Calculated properties

h-ZrRuP (P6̄2m), biaxially strained by -1% in the (112̄0) plane by DFT (r2SCAN) => a 6.415 angstrom, length of lattice vector c 3.768 angstrom, calculated density 8.205 g/cm^3, mean nearest-neighbor separation 2.530 angstrom, shortest Ru–neighbor distance in the first coordination shell 2.444 angstrom, longest Ru bond length in the first coordination shell 3.011 angstrom [measured: unstrained ZrRuP (P-62m): a = 6.459, c = 3.778 Å (powder X-ray diffraction)]